First-principles data

Q: What does DFT-PBEsol give for HoMn2Si2 (I4/mmm)?
A: The a-axis length is 3.846 Å and the c-axis lattice parameter is 10.14 Å.
Measurements on it find a = 3.909, c = 10.424 Å (diffraction).

Task: estimate the DFT (r2SCAN) result for Ga substituting for Zn in ZnIr2Te4 (I41/amd) (1 in 4).
Answer: a-axis length 7.989 Å, c-axis lattice parameter 11.30 Å, mean distance between the dopant and its 4 nearest neighbours 2.774 Å and change in average atomic volume 1.329 %

Task: estimate the DFT (r2SCAN) result for a Ti atom occupying a vanadium lattice site in a sheet of V2CdBr6 (1 in 10).
Answer: a-axis length 3.883 Å, b 20.29 Å, z_max − z_min of the atomic positions 3.088 Å, mean distance between the dopant and its 6 nearest neighbours 2.705 Å and per-atom area change ΔA/A_0 0.399 %

Q: What does DFT (r2SCAN) give for LaYGa2 (P4/mmm)?
A: The a-axis length is 3.668 Å and the c-axis lattice parameter is 7.340 Å.